At the PET-OMat-S (machine-learned potential) level, ZrHfPb2S6 in No. 25 shows a frequency of the lowest Γ-point optical mode (negative values denote imaginary frequencies) of -32.93 1/cm.

According to DFT-LDA, ZrPtS4 in P2/m has an effective mass of electrons of 0.47 mₑ.

At the DFT (PBE) level, L12 FeCu3 in Pm-3m (remark: not the ground state) shows a crystallographic density Dx of 8.357 g/cm³, an average nearest-neighbor distance ⟨dNN⟩ of 2.587 Å, a cell parameter a of 3.659 Å and an average distance from the Fe site to its 12 nearest neighbors of 2.587 Å.

At the optB88-vdW level, SnReS3Se in P3m1 (+1.5% biaxial strain in the (0001) plane) shows a volume of 22.0 A^3/atom.

According to DFT (PBE), alpha-trimanganese tetraoxide (-2.25% uniaxial deformation along [001], cell otherwise fixed) (remark: not the ground state) has an average nearest-neighbor distance ⟨dNN⟩ of 1.962 Å, a shortest bond length from O to its first coordination sphere of 1.952 Å and a longest O bond length in the first coordination shell of 2.021 Å.

According to DFT (r2SCAN), Sr2GeMnO6 in No. 164 (remark: not the ground state) has an effective mass of electrons of 2.08 mₑ.

At the DFT (r2SCAN) level, TiSiC2 in No. 156 shows a frequency of the lowest Γ-point optical mode (negative values denote imaginary frequencies) of 68.59 1/cm, a mean electronic dielectric constant ε∞ of 11.28 and an orientationally averaged refractive index in the long-wavelength limit of 3.359.

At the DFT (PBEsol) level, lithium bismuthate in No. 161 shows an effective mass of electrons of 0.49 mₑ.

According to DFT (PBEsol), ordered Hf0.4Ti0.6N in No. 71 ((001) in-plane biaxial strain of -1.6%) has a density of states within about 0.2 eV of the Fermi energy of 0.347 states/eV per atom, a strain energy of 9.731 meV atom⁻¹ and an avg. in-plane stress (+ = tension) of -9.906 GPa.

According to DFT (r2SCAN), tetragonal diplatinum silicide has a density of states within about 0.2 eV of the Fermi energy of 0.238 states/eV per atom and an average Fermi velocity of 11.10 10⁵ m/s.

At the DFT (PBEsol) level, In2Ga4As5Sb in P3m1 (+2% uniaxial strain along [11-20], other dimensions held) shows a strain energy of 3.118 meV atom⁻¹ and a σ (uniaxial, tension positive) of 2.043 GPa.

At the DFT-LDA level, antifluorite K2Se in Fm-3m shows a volume of 34.5 A^3/atom. In experiments on it, the volume is 37.69 Å³/atom (diffraction).